Calculated properties

Formula; Symmetry; Case; Method; Remark; Calculated energy gap [eV]; expt.
Ge₂TeSe₄S₂; C2; [010] axis strained by -3%, remaining dimensions unchanged; rVV10; -; 0.00; -
TaGaSeCl₄; C2; -; r2SCAN; -; 2.03; -
AgCuVSO₃; P1; -; HSE06; -; 0.00; -
Cu2GaScS4; I-42m; on the lattice of Cu2GaAlS4; HSE06; -; 2.34; -
orthorhombic BeSiN₂; -; under biaxial strain of +1.6% in the (001) plane; r2SCAN; -; 5.83; -
Ag5Au; Pmmm; -; HSE06; -; 0.00; -
RuPt2; P-3m1; -; BEEF-vdW; -; 0.00; -
K₆Au₂Se₃S; R3; -; WC; -; 2.16; -
CaCl₄; P-1; -; HSE06; -; 3.99; -
PdRhCo₃; Cmmm; -; HSE12; doubtful: the cell isn't fully relaxed; 0.00; -
TaWSe₃Te; P3m1; -; rMS-RPBEl; -; 0.00; -
fluorite-type BaF₂; -; -; GW (G0W0 from PBE); -; 9.70; band gap = 10.5 eV
PbHfO₃; R3c; -; HSE12; -; 4.40; PbHfO3 (perovskite, Pbam): band gap = 3.4 eV (optical measurement)
CsNaMg₂AsP; Imm2; -; RS-DDH; -; 1.82; -
GaAlNP; P3m1; uniaxial [0001] strain of +1.5%; LDA; -; 0.00; -
ordered Al₀.₂₅In₀.₇₅N; P-43m; -; HSE06; -; 1.53; -